Simulation summary

crystal, symmetry, system, theory, atomic volume [A^3/atom], experimental value
cubic perovskite CaFeO₃, "Pm3̄m, No. 221", -, optB88-vdW, 11, -
Zn₂SiO₄ phase III, -, -1% biaxial strain in the (010) plane, r²SCAN, 12, unstrained Zn2SiO4 (R-3): volume = 12.42 Å³/atom (diffraction)
Hf₂Nb₂Ga, "I4/mmm, No. 139", -, PET-OMat-S (machine-learned potential), 19, -
BeZn₄Te₅, "I4̄m2, No. 119", -, r²SCAN, 27, -
Ca₈Zn₃Ag, "P422, No. 89", -, r²SCAN, 31, -
Cd₂SiO₄, "I4̄2d, No. 122", -, PBEsol, 14, -
VMo₂TaS₈, "Pmm2, No. 25", -, r²SCAN+D3(BJ), 18, -
In₂Al₄P₃As₃, "P3m1, No. 156", -, r²SCAN, 23, -